Computed values

r2SCAN run on Bi4Ba8OH2 [I4/mmm] finished: atomic volume = 35.5 Å3/atom
PBEsol run on Pt2NbSc [Amm2] finished: density of states within about 0.2 eV of the Fermi energy = 0.674 states/eV per atom, mean magnitude of the group velocity on the Fermi surface = 3.203 10⁵ m/s
PBEsol+D3(BJ) run on ilmenite-type ZnGeO3 [R-3] finished: enthalpy of formation = -1.80 eV/atom
PBE run on GaSc2N3 [C2/m] finished: enthalpy of formation = -1.23 eV/atom
PBEsol run on WHf2SiO8 [Imm2] finished: computed E_g = 0.00 eV
BLYP run on Mg4CdS5 [R3m] finished: enthalpy of formation = -1.44 eV/atom
r2SCAN run on GaInSb2 [P3m1], with the lattice vectors of InAlSb2 finished: computed E_g = 0.00 eV; vs observed: unstrained Ga0.5In0.5Sb (alloy, F-43m): band gap 0.43 eV
PBEsol run on FeMg2O6, sheet (remark: doubtful: the run may have ended in a false, metastable or unconverged electronic or spin state) finished: net magnetic moment μ = 0.28 Bohr magnetons per atom
PET-OMat-S (machine-learned potential) run on MoZrHf2N4 [P2/m] finished: Hill shear modulus = 118.8 GPa, polycrystalline Young's modulus (Hill) = 309.5 GPa, ν (Hill average) = 0.303, longitudinal acoustic velocity (polycrystalline average) = 6.205 km/s, transverse wave speed c_T in a polycrystalline solid = 3.299 km/s, Debye temperature (elastic) = 487.4 K
SCAN run on ScF3 [Pm-3m] finished: atomic volume = 16.3 Å3/atom; vs observed: volume 16.15 Å³/atom (300 K, diffraction)
PBEsol+D3 run on Zn2CdMgO4 [P1], P1-ordered, unlike-pair fraction 47% finished: computed E_g = 0.74 eV
LDA run on SiGe5N8 [Cc], (001) plane strained biaxially by -2.4% finished: computed E_g^dir = 3.207 eV
GFN1-xTB (tight binding) run on InGaN2 [P3m1], -1.5% biaxial strain in the (0001) plane (remark: without LO-TO splitting) finished: ω_max(Γ) = 474 cm⁻¹
r2SCAN run on Bi3Sb2Te5 [R-3m], external pressure of 6 GPa finished: density of states within about 0.2 eV of the Fermi energy = 0.503 states/eV per atom
PBE+SOC run on GaSe, sheet finished: computed E_g = 1.79 eV
WC run on V3Te2Se [P-6m2] finished: density of states within about 0.2 eV of the Fermi energy = 0.885 states/eV per atom, spin polarisation in the vicinity of the Fermi level = 51.38 %, max. atomic spin moment m_s = 1.800 Bohr magnetons
PBE run on CuCo2InO4 [C2/m], +1% biaxial strain in the (001) plane finished: density of states within about 0.2 eV of the Fermi energy = 0.458 states/eV per atom, strain energy per atom = 2.030 meV per atom, mean in-plane stress σ_∥ (positive = tensile) = 2.389 GPa
PBEsol run on Al6V3Hf3C10 [P-3m1], (0001) plane strained biaxially by -1.5% finished: lattice parameter a = 3.206 Å, lattice parameter c = 26.15 Å, mass per unit volume = 6.923 g/cm^3, mean NN distance = 2.043 Å, shortest Hf–X distance (X in the first shell) = 2.242 Å, distance from hafnium to the furthest atom in its first coordination sphere = 2.385 Å
PBE+D3(BJ) run on Zn2Sn3MgO6 [Pm] finished: computed E_g = 1.46 eV
LAK run on Ni2Pt [I4/mmm] (remark: doubtful: it includes the strain energy of another functional's geometry) finished: enthalpy of formation = -0.06 eV/atom
PBEsol run on PbSrAsI [Pmm2], external pressure of 2 GPa finished: lattice parameter a = 4.176 Å, length of lattice vector b = 4.890 Å, lattice parameter c = 8.005 Å, mass per unit volume = 5.045 g/cm^3, mean NN distance = 2.875 Å, shortest I–X distance (X in the first shell) = 3.126 Å
PBEsol run on ZnCdTe2 [R3m], (0001) plane strained biaxially by -4.5% finished: computed E_g^dir = 0.606 eV
PET-MAD-S 1.6 (machine-learned potential) run on Pb3HgS4 [R-3m] finished: atomic volume = 25.3 Å3/atom
WC run on CaCNSb [R3m] finished: computed E_g^dir = 0.677 eV